Calculated properties

formula	space group	theory	theoretical minimum direct energy gap [eV]	measured
WSeS	No. 187	HSE	1.23	WSeS (alloy, P63/mmc): optical gap = 1.77 eV (1 layer, micro-photoluminescence peak)